| crystal | space group | method | bulk modulus [GPa] | experiment |
|---|---|---|---|---|
| Ir6Sc2B | Fm-3m | DFT (r2SCAN) | 269 | - |
| CuVO7Se2 | P21/c | r2SCAN+U | 30 | - |
| NaMnSi2O6 | C2/c | r2SCAN+U | 129 | - |
| C40 vanadium disilicide | P6422 | DFT (r2SCAN) | 188 | bulk modulus 167.2 GPa (single crystal, Hill average of measured single-crystal elastic constants) |